Within r2SCAN+D3(BJ), cinnabar-type HgO is found to have an average volume per atom of 16.3 Å3/atom. In the lab, HgO (Imm2) shows a volume of 16.13 Å³/atom (diffraction).
Within r²SCAN, CdZn3Se2Te2 in Cm, No. 8 is found to have an average volume per atom of 27.1 Å3/atom.
Within PET-MAD-S 1.6 (machine-learned potential), Sr4Mg2BiAsSb2 in Pm, No. 6 (keeping the Ba4Mg2BiAsSb2 lattice) (remark: without LO-TO splitting) is found to have a top zone-centre optical mode of 260 cm-1.
KLi6PO6 in R-3m, No. 166 was studied in r²SCAN, where its formation energy per atom equals -2.09 eV/atom.